First-principles data

| Compound | Symmetry | Case | Theory | Remark | Highest Γ-point phonon frequency [cm^-1] | lab value |
|---|---|---|---|---|---|---|
| WGa3 | I4/mmm | - | DFT-PBE | without LO-TO splitting | 199 | - |
| calcite-type cadmium carbonate | - | - | DFT-PBEsol | without LO-TO splitting | 1389 | highest zone-centre phonon 1393 cm⁻¹ (powder, Raman at ambient conditions) |
| ordered Ge0.25Si0.75 | P2/m | - | Tersoff (force field) | without LO-TO splitting | 529 | Ge0.25Si0.75 (diamond-type random alloy, Fd-3m): highest zone-centre phonon 502 cm⁻¹ (film, 300 K, Raman scattering) |
| Na2O (sodium oxide) | Pn-3m | keeping the Ag2O lattice | DFT-r2SCAN | without LO-TO splitting | 566 | - |
| SiGe | R-3m | +3% uniaxial strain along [11-20], other dimensions held | Tersoff (force field) | without LO-TO splitting | 489 | Si0.5Ge0.5 (diamond-type random alloy, Fd-3m): highest zone-centre phonon 490 cm⁻¹ (film, 300 K, Raman scattering) |
| Li2TaNbO6 | C2 | - | SevenNet-l3i5+D3(BJ) (machine-learned potential) | without LO-TO splitting | 743 | - |
| GaAl2PAs2 | I-4m2 | (001) plane strained biaxially by +3% | PET-OMAD-S (machine-learned potential) | without LO-TO splitting | 391 | - |
| wurtzite BP | P63mc | +2% biaxial strain in the (0001) plane | DFT-PBE | without LO-TO splitting | 774 | unstrained BP (zinc blende, F-43m): highest zone-centre phonon 794 cm⁻¹ (300 K, Raman scattering) |
| PtBi4 | P4/nbm | - | PET-OMat-S (machine-learned potential) | without LO-TO splitting | 99 | - |
| CdZn2Se3 | P3m1 | ε_[11-20] = +0.5%, uniaxial | DFT-PBE | without LO-TO splitting | 226 | - |
| AlN (aluminum nitride) | - | ε_[0001] = -2%, uniaxial | PET-OMat-S (machine-learned potential) | without LO-TO splitting | 723 | AlN (F-43m): highest zone-centre phonon 646 cm⁻¹ (film, infrared spectroscopic ellipsometry) |
| ordered Ge0.75Si0.25 | P-3m1 | uniaxial strain ∥ [0001]: +1.6%, transverse dimensions constant | GFN1-xTB (tight binding) | without LO-TO splitting | 315 | - |
| Sr2PbZrO6 | Fm-3m | at a pressure of 7.5 GPa | DFT-r2SCAN | without LO-TO splitting | 868 | - |
| ordered Ga0.5Al0.5Bi | P3m1 | - | MACE-MPA-0 (machine-learned potential) | without LO-TO splitting | 242 | - |
| CuAl | Pm-3m | keeping the NiAl lattice | PET-OMat-S (machine-learned potential) | without LO-TO splitting | 301 | - |
| FeB2 (iron diboride) | Pnma | (010) plane strained biaxially by +2% | DFT-PBEsol | without LO-TO splitting | 943 | - |